{"formula": "CdZnSSe", "sg": "R3m", "case": "neutral S vacancy (site 3 of 4), 48-atom cell", "xc": "SOGGA", "calculated widest band gap in the vicinity of the Fermi level [eV]": 0.566, "calculated ε(lowest unoccupied) − ε(highest occupied) [eV]": 0.566, "measured": "Cd0.5Zn0.5S0.5Se0.5 (wurtzite, P63mc): band gap 2.45 eV (film, 300 K, optical transmission)"}
{"formula": "V5Cr", "sg": "P63/mmc", "xc": "DFT-HSE06", "DOS within ~0.4 eV of E_F [states/eV per atom]": 0.388}
{"formula": "LaPd6Bi", "sg": "P4/mmm", "case": "Sn_Bi, 1 of 4 replaced", "xc": "r2SCAN+SOC", "DOS within ~0.4 eV of E_F [states/eV per atom]": 0.338}
{"formula": "rhombohedral KO3I(11-20) surface", "case": "12.3 Å thin film", "xc": "HSE06@PBE", "calculated bandgap energy [eV]": 4.22, "measured": "bulk KO3I (P1): optical gap 4.02 eV (single crystal, 298 K, optical absorption edge)"}
{"formula": "HfZrMo", "case": "(100) slab, with a thickness of about 8 Å", "xc": "DFT-r2SCAN", "DOS within ~0.2 eV of E_F [states/eV per atom]": 1.251}
{"formula": "LiZn2GaSe4", "sg": "I-42m", "case": "neutral Se vacancy, 40-atom cell", "xc": "DFT-HSE06", "calculated widest band gap in the vicinity of the Fermi level [eV]": 2.792, "calculated ε(lowest unoccupied) − ε(highest occupied) [eV]": 2.792}
{"formula": "Ti5P3", "sg": "P63/mcm", "case": "V substituting for Ti (5-fold site), 1 in 20", "xc": "vdW-DF-cx", "DOS within ~0.4 eV of E_F [states/eV per atom]": 0.844}
{"formula": "TlBr", "sg": "Cmcm", "xc": "DFT-HSE06", "calculated widest band gap in the vicinity of the Fermi level [eV]": 2.721, "calculated ε(lowest unoccupied) − ε(highest occupied) [eV]": 2.721, "measured": "TlBr (cubic, Pm-3m): band gap 2.68 eV (298 K)"}
{"formula": "Y5Cu4Ga", "sg": "P4/mmm", "xc": "DFT-PBEsol", "bulk elastic modulus [GPa]": 77}
{"formula": "Mg2Hf2Ti", "sg": "I4/mmm", "case": "Li substituting for Mg, 1 in 10", "xc": "DFT-r2SCAN", "substitutional energy [eV]": 0.27}
{"formula": "RbKLi2Se2", "sg": "P4mm", "case": "As_Se (site 2 of 2), 1 of 8 replaced", "xc": "DFT (LDA)", "net μ_spin per cell [μ_B]": 0.999, "highest spin magnetic moment among all atomic sites [μ_B]": 0.285}
{"formula": "ordered Cs0.8K0.2H(11-20) surface", "sg": "R-3m", "case": "6.5 Å thin film", "xc": "DFT-r2SCAN", "calculated minimum direct energy gap [eV]": 2.503}
{"formula": "rock-salt ScSe", "case": "Pd_Sc, 1 of 16 replaced", "xc": "DFT-r2SCAN", "DOS within ~0.4 eV of E_F [states/eV per atom]": 0.582}
{"formula": "Hf2TiS4Se2", "sg": "P-3m1", "case": "Cl_S (next to 3 Ti), x_Cl = 25%", "xc": "r2SCAN+D3(BJ)", "net μ_spin per cell [μ_B]": 1, "highest spin magnetic moment among all atomic sites [μ_B]": 0.859}
{"formula": "D019 MoIr3", "xc": "mBEEF", "DOS within ~0.2 eV of E_F [states/eV per atom]": 0.564}
{"formula": "Pt5Ni4", "sg": "C2/m", "xc": "vdW-DF", "remark": "doubtful: it includes the strain energy of another functional's geometry", "formation energy [eV/atom]": -0.03}
{"formula": "Ti4Ru5Ge", "sg": "P4/mmm", "case": "(101) surface, 11.9 Å film", "xc": "v2-sregTM", "calculated bandgap energy [eV]": 0.00}
{"formula": "Pb4SnSe2Te3", "sg": "Fmm2", "case": "Bi_Pb (site 3 of 4), 1 of 12 replaced", "xc": "MACE-MPA-0 (machine-learned potential)", "remark": "doubtful", "substitutional energy [eV]": 0.59}
{"formula": "pyrochlore Lu2Sn2O7", "xc": "DFT-r2SCAN", "length of lattice vector a [Å]": 10.30, "measured": "a = 10.294 Å (pyrochlore)"}
{"formula": "2H-AgNiO2", "sg": "P6_3/mmc", "case": "F_i⁰, supercell of 32 atoms", "xc": "HISS", "remark": "doubtful: the cells may differ in a second way, such as a distortion that only some of them made, so their differences needn't come from the stated change", "highest spin magnetic moment among all atomic sites [μ_B]": 1.724}
{"formula": "Rb2TiSb2", "sg": "Ibam", "xc": "PET-OMat-S (machine-learned potential)", "cell volume per atom [Å3/atom]": 41.6}
{"formula": "In4PAs2Sb", "sg": "I-42m", "case": "Zn_In, 1 of 16 replaced", "xc": "r2SCAN+rVV10", "remark": "doubtful: it includes the strain energy of another functional's geometry", "substitutional energy [eV]": 0.68}
{"formula": "PbTe3(100) surface", "sg": "P4/nmm", "case": "13.4 Å thin film", "xc": "optPBE-vdW", "remark": "doubtful: the reference from which the result counts may be unsound", "surface energy [J m⁻²]": 0.26}
{"formula": "hexagonal InGaO3", "case": "Te_Ga, x_Te = 12.5%", "xc": "DFT-r2SCAN", "length of lattice vector a [Å]": 3.366, "c-axis lattice parameter [Å]": 12.13, "average distance from the dopant site to its 5 nearest neighbors [Å]": 2.135, "per-atom volume change ΔV/V_0 [%]": 3.479}